Task: estimate the r2SCAN result for tetragonal BiCuOTe (space group P4/nmm, tetragonal) (ε_biax = +1% in the (001) plane, all other strains zero) (remark: doubtful: the gap is so narrow that the bands may be crossed or inverted).
Answer: computed bandgap 0.03 eV
In the lab, unstrained BiCuOTe (P4/nmm) shows a band gap of 0.4 eV (approximate value).

Task: estimate the LDA result for tetragonal NiCo2Ti (space group P4/mmm, tetragonal) (lattice fixed to that of FeCo2Ni).
Answer: DOS within ~0.2 eV of E_F 1.151 states/eV per atom, average Fermi velocity 2.299 10⁵ m/s, degree of spin polarisation around E_F 0.85 % and highest spin magnetic moment among all atomic sites 0.288 μ_B

Q: What does PBE give for tetragonal PdPtFe2 (space group P4/mmm, tetragonal) (ferromagnetic)?
A: The formation energy is -0.15 eV atom⁻¹.

Task: estimate the r2SCAN result for cubic nickel diarsenide (space group Pa-3, cubic) (lattice fixed to that of PtAs2).
Answer: DOS within ~0.4 eV of E_F 0.345 states/eV per atom

Task: estimate the SCAN result for orthorhombic TiZrGe2 (space group Pmma, orthorhombic) (biaxially strained by +1% in the (001) plane).
Answer: DOS within ~0.4 eV of E_F 0.476 states/eV per atom

Q: What does SevenNet-0 (machine-learned potential) give for monoclinic Mg4SSe3 (space group Pm, monoclinic) (-1.2% [001] uniaxial strain)?
A: The E(ε) − E(0) is 0.580 meV per atom and the σ_uniaxial (tensile > 0) is -0.581 GPa.

Task: estimate the PBE result for cubic OsHf (space group Pm-3m, cubic) (ε_biax = +2% in the (111) plane, all other strains zero).
Answer: DOS within ~0.2 eV of E_F 0.137 states/eV per atom, E(ε) − E(0) 21.26 meV per atom and mean in-plane stress σ_∥ (positive = tensile) 9.521 GPa

Q: What does PBE give for monoclinic GeSiO4 (space group C2, monoclinic)?
A: The formation energy is -2.18 eV atom⁻¹.

Task: estimate the PBEsol0 result for monoclinic Sn2Ge2SSe3 (space group Pm, monoclinic) (at p = 2 GPa).
Answer: computed bandgap 1.45 eV

Q: What does PBEsol give for CoRu2O4 (space group Fd-3m) (remark: doubtful)?
A: The formation energy is -0.65 eV atom⁻¹.

Task: estimate the PBEsol result for rutile VO2 (space group P42/mnm).
Answer: DOS within ~0.2 eV of E_F 0.502 states/eV per atom and degree of spin polarisation around E_F 82.88 %

Q: What does PBEsol give for InAlN2 (space group R3m) (at 1.5 GPa)?
A: The cell volume per atom is 12.8 Å3/atom.

Task: estimate the r2SCAN result for tetragonal Ga3As2Bi (space group I-4m2, tetragonal).
Answer: formation energy -0.26 eV atom⁻¹

Q: What does PET-OMat-S (machine-learned potential) give for hexagonal Al6CuIr (space group P-6m2, hexagonal)?
A: The Hill-averaged shear modulus G_H is 16.06 GPa, the VRH Young's modulus is 46.04 GPa, the elastic stiffness constant C11 is 149.0 GPa, the elastic stiffness constant C12 is 145.1 GPa, the elastic stiffness constant C13 is 59.18 GPa and the elastic stiffness constant C33 is 211.4 GPa.

Task: estimate the PBEsol result for tetragonal YNaSi2O6 (space group P4/mmm, tetragonal) (remark: doubtful).
Answer: harmonic mean of the directional hole effective masses 0.910 m0

Task: estimate the PBE result for orthorhombic Zn4CuO5 (space group Imm2, orthorhombic) (remark: doubtful: the run may have ended in a false, metastable or unconverged electronic or spin state).
Answer: cell volume per atom 12.2 Å3/atom

Q: What does PBE give for trigonal TiSiC2 (space group P3m1, trigonal)?
A: The cell volume per atom is 11.8 Å3/atom.

Q: What does GW (G0W0 from PBE) give for BaCaTi2O6 (space group Amm2) (on the lattice of BaSrTi2O6)?
A: The computed lowest direct band-gap energy E_dir is 3.716 eV.

Task: estimate the PET-OMat-S (machine-learned potential) result for cubic SrF2 (space group Fm-3m) (+2% biaxial strain in the (110) plane).
Answer: E(ε) − E(0) 4.699 meV per atom and mean in-plane stress σ_∥ (positive = tensile) 2.192 GPa

Task: estimate the r2SCAN result for tetragonal Al7Cd (space group P4/mmm, tetragonal).
Answer: computed bandgap 0.00 eV

Task: estimate the LDA result for orthorhombic GeTiO4 (space group Cmmm, orthorhombic).
Answer: formation energy -2.69 eV atom⁻¹

Q: What does PBE give for orthorhombic SnSrS3 (space group Pnma, orthorhombic) (uniaxially strained by +4.5% along [100], zero transverse strain)?
A: The conduction-band effective mass is 0.57 m0.

Task: estimate the PBEsol result for tetragonal BiLa2 (space group I4/mmm, tetragonal) (ε_biax = +2.25% in the (001) plane, all other strains zero).
Answer: mean distance to the closest neighbouring atom 3.362 Å, shortest Bi–X distance (X in the first shell) 3.371 Å and first-shell Bi bond distance (max.) 3.466 Å

Task: estimate the PBE result for hexagonal W3CsO9 (space group P6/mmm, hexagonal) (+0.5% [0001] uniaxial strain).
Answer: computed bandgap 0.00 eV

Task: estimate the optB88-vdW result for Mo2S3Se (space group P-3m1) (remark: doubtful: it includes the strain energy of another functional's geometry).
Answer: formation energy -0.98 eV atom⁻¹

Task: estimate the r2SCAN result for orthorhombic AlScYN3 (space group Imm2, orthorhombic) (biaxially strained by +3.6% in the (001) plane).
Answer: unit-cell parameter a 3.265 Å, b-axis lattice constant 4.827 Å, unit cell dimension c 9.365 Å, crystal density 4.564 g/cm³, mean distance to the closest neighbouring atom 2.194 Å and shortest Sc–X distance (X in the first shell) 2.191 Å

Q: What does PBEsol give for tetragonal V2YRbO6 (space group P4/mmm, tetragonal) (remark: doubtful: it includes the strain energy of another functional's geometry)?
A: The formation energy is -2.64 eV atom⁻¹.

Task: estimate the GFN1-xTB (tight binding) result for WMoS4 (space group P-3m1) (+1.5% biaxial strain in the (0001) plane).
Answer: computed lowest direct band-gap energy E_dir 0.827 eV
When unstrained WMoS4 (alloy, P63/mmc) is measured, the smallest direct gap is 1.85 eV (photoluminescence).

Q: What does MACE-MPA-0 (machine-learned potential) give for In3Ga2Sb4As (space group R3m)?
A: The bulk modulus B_0 is 44 GPa.

Task: estimate the PBEsol result for monoclinic NbLaBa2O6 (space group C2/m, monoclinic) (biaxially strained by -1% in the (001) plane).
Answer: unit-cell parameter a 10.37 Å, b-axis lattice constant 5.994 Å, unit cell dimension c 6.164 Å, crystal density 6.339 g/cm³, mean distance to the closest neighbouring atom 2.175 Å and shortest Ba–X distance (X in the first shell) 2.706 Å

Q: What does PET-MAD-S 1.6+D3(BJ) (machine-learned potential) give for orthorhombic Mg6SeSTe4 (space group C222, orthorhombic)?
A: The formation energy is -1.21 eV atom⁻¹.

Q: What does PBE give for monoclinic dirubidium molybdate (uniaxially strained by +2.25% along [100], zero transverse strain) (remark: doubtful: it includes the strain energy of another functional's geometry)?
A: The E(ε) − E(0) is -4.042 meV per atom.